DFT results

Zr6MnSn2 (#189), Mn_{Sn}^{0}, 27-atom cell by LAK (remark: doubtful: the cells may be in different spin or electronic states, so their differences needn't come from the stated change) → density of states within about 0.4 eV of the Fermi energy 0.886 states/eV per atom, near-EF spin polarization 1.85 %, net μ_spin per cell 8.305 μB
CoSe2 (P-3m1), sheet, 1 layer by PET-OMat-S (machine-learned potential) (remark: doubtful: it includes the strain energy of another functional's geometry) → formation energy per atom -0.26 eV per atom
hexagonal InGaO3 (P63/mmc) by PBEsol → V/N 11.5 Å3/atom; vs experiment: volume 11.42 Å³/atom (diffraction)
c-Si, Te_{Si}, 1 in 54 by SOGGA (remark: doubtful: the moment doesn't fit the electron count, so bands are partly filled on this k-mesh) → net μ_spin per cell 0.996 μB, largest on-site spin moment 0.026 μB
Pd4AgO8 (#12), N_{O} (site 2 of 3), 1 in 16 by r2SCAN → ΔE_sub 2.04 eV
SeO2 (Pmc21), Bi substituting for Se (site 2 of 2), 1 in 8 by HSE06+D3(BJ) (remark: doubtful) → computed width of the largest electronic gap close to EF 2.196 eV
La2Pd4Ga3Al (#21), Ni_{Pd} (site 1 of 3), 1 in 12 by r2SCAN → ΔE_sub 0.81 eV
Ta12IrRh3 (Fm-3) by OFR2 → computed bandgap 0.00 eV
Hf4Rh3Zn (#139) by r2SCAN → density of states within about 0.4 eV of the Fermi energy 0.630 states/eV per atom
Zr8Zn4InGa3 (#71) by PBEsol → density of states within about 0.4 eV of the Fermi energy 0.704 states/eV per atom, mixing energy relative to Zr2ZnIn and Zr2ZnGa in the I4/mmm structure 2.470 meV atom⁻¹
Ag2ZnF5 (#9), In_{Zn}, 1 in 4 by LDA (remark: doubtful: it includes the strain energy of another functional's geometry) → ΔE_sub -1.93 eV
RhGa4(101) surface (#114), 7.9 Å film by rSCAN → work function φ 4.01 eV
CaZrIr2 (#123) by r2SCAN → density of states within about 0.2 eV of the Fermi energy 0.301 states/eV per atom, Fermi velocity averaged over the Fermi surface 7.905 10⁵ m/s
W2S2SeTe (#8) by r2SCAN (remark: doubtful: it includes the strain energy of another functional's geometry) → formation energy per atom -0.59 eV per atom
FeGa3 (P42/mnm), Re substituting for Ga (3-fold site), 1 in 24 by LDA (remark: doubtful) → net μ_spin per cell 0.222 μB, largest on-site spin moment 0.046 μB
Ta4AuSiC2 (P-6m2) by PBEsol (remark: without LO-TO splitting) → maximum zone-center phonon frequency (no LO-TO splitting) 669 cm^-1